Computed values

Task: estimate the r2SCAN result for YMg$_{7}$ (P$\bar{6}$m2).
Answer: heat of formation 0.00 eV/atom

Task: estimate the r2SCAN result for Nb$_{2}$MnCo$_{2}$NiSb$_{3}$ (Imm2).
Answer: heat of formation -0.32 eV/atom

Task: estimate the r2SCAN result for Cu$_{4}$MgNb$_{2}$Te$_{8}$ (C2).
Answer: heat of formation -0.41 eV/atom

Task: estimate the r2SCAN result for Fe$_{2}$Ga$_{3}$N$_{5}$ (C2).
Answer: heat of formation -0.39 eV/atom

Q: What does r2SCAN give for Y$_{5}$Bi$_{2}$O$_{6}$F$_{9}$ (Pc)?
A: The heat of formation is -3.63 eV/atom.

Task: estimate the r2SCAN result for FeNiB$_{2}$ (Pmc2$_{1}$).
Answer: heat of formation -0.26 eV/atom

In experiments on ScAs (Fm-3m), the formation enthalpy is -268 kJ/mol (298 K, thermochemical tables).
Task: estimate the revTPSS result for NaCl-type scandium monoarsenide.
Answer: heat of formation -1.49 eV/atom

Q: What does r2SCANh give for KNbWO$_{6}$ (F$\bar{4}$3m)?
A: The heat of formation is -2.52 eV/atom.